- CaCo2B2 (I4/mmm): DFT (PBE) formation energy -0.39 eV per atom
- EuOs4Si4 (I4/mmm): DFT (r2SCAN) total magnetic moment per atom 0.68 μ_B/atom
- KRh2As2 (I4/mmm): DFT (r2SCAN) compression modulus 53 GPa
- Li3VO4 (I-42m): DFT (PBEsol) total magnetic moment per atom 0.00 μ_B/atom
- AcP (Fm-3m): HSEsol total magnetic moment per atom 0.00 μ_B/atom
- AgZrIO6 (P312): HSE06+D3 volume 14.2 Å³/atom
- SrFe2Si2O8 (P-3): r2SCAN+U formation energy -2.63 eV per atom
- HfOS (P4/nmm): DFT (r2SCAN) mass per unit volume 9.36 g/cc, energy relative to the most stable decomposition products 54 meV per atom
- RbLuF4 (R-3m): DFT (r2SCAN) formation energy -3.91 eV per atom
- Mn2RhTiO6 (P1): r2SCAN+U mass per unit volume 5.53 g/cc
- Ra2AcSbO6 (C2/m): hybrid DFT (HSE06) formation energy -2.55 eV per atom
- ThAuIn (P63mc): DFT (r2SCAN) formation energy -0.70 eV per atom
- CsLiMoO4 (Cc): r2SCANh calculated smallest valence-to-conduction band separation at the same k-point 5.97 eV, mass per unit volume 3.51 g/cc, energy relative to the most stable decomposition products -24 meV per atom; vs experiment: CsLiMoO4 (F-43m): optical gap 4.2 eV (single crystal, optical absorption edge)
- Mg7Pd (Im-3m): DFT (r2SCAN) total magnetic moment per atom 0.00 μ_B/atom
- elpasolite K2LiScF6: DFT (r2SCAN) optical dielectric constant calculated with r2SCAN 2.15
- Mg13TlPb5 (Pmmm): DFT (r2SCAN) total magnetic moment per atom 0.00 μ_B/atom
- 1T-MnO2 (P-3m1), compare: structure: PBEsol against the same structure E − E_ref (PBEsol, ref: lower-energy structure in the trial report) 78 meV per atom
- NaNi(SO4)F (C2/c): DFT (r2SCAN) mean binding energy of sodium in the compound 4.94 eV per atom, ΔV/V0 on Na insertion (V0 = volume of the Na-free host) 13.9 %, mean deinsertion voltage from the starting composition to the Na-free host 4.94 V, decomposition energy after full sodium extraction (negative if stable) 75 meV per atom, E_hull after complete Na extraction 75 meV per atom
- W2InC (P63/mmc): DFT (r2SCAN) mass per unit volume 14.02 g/cc, energy relative to the most stable decomposition products 332 meV per atom, E_coh per atom 6.24 eV per atom, density of states at the Fermi level 0.62 per eV per atom
- KAsO3 (Pbcm): evGW0 calculated E_gap 6.71 eV
- PtAsP (P213): DFT (r2SCAN) calculated E_gap 0.81 eV
- Zr9O (P-1): DFT (r2SCAN) total magnetic moment per atom 0.00 μ_B/atom
- Rb2Se (P63mc): DFT (PBE) mass per unit volume 3.16 g/cc, E_coh per atom 2.42 eV per atom; vs experiment: Rb2Se (Fm-3m): cohesive energy 2.78 eV per atom (heats of formation); Rb2Se (cubic, Fm-3m): density 3.22 g/cm³ (298 K)
- MnNbBr6 (R3): r2SCAN+U+rVV10 calculated smallest valence-to-conduction band separation at the same k-point 0.33 eV
- CsBaInThTe5 (Cmc21): r2SCAN+rVV10 compression modulus 20 GPa
- Nb2CN (R3m): DFT (r2SCAN) compression modulus 308 GPa
- Y12Ni5Al2 (Imm2): DFT (r2SCAN) formation energy -0.29 eV per atom
- Ru3SnGeS2 (R-3m): DFT (r2SCAN) (remark: the magnetic order is undecided) site magnetic moment (max.) 0.49 Bohr magnetons, saturation magnetic polarisation Js 0.00 T, Fermi-level spin polarization magnitude 0.0 %, E(lowest non-FM order) − E(FM) -3 meV per magnetic atom
- matlockite-type SrClF (P4/nmm): r2SCAN0 calculated E_gap 8.45 eV
- Cu4Mn3O8 (P2/m): DFT (r2SCAN) (remark: the magnetic order is undecided) E(lowest non-FM order) − E(FM) 0.5 meV per magnetic atom
- CuTa2WS6 (P6322): DFT (PBE) volume 17.7 Å³/atom
- CsTi2Po2O (P4/mmm): DFT (r2SCAN) mass per unit volume 6.75 g/cc, energy relative to the most stable decomposition products 26 meV per atom, E_coh per atom 4.36 eV per atom, density of states at the Fermi level 0.13 per eV per atom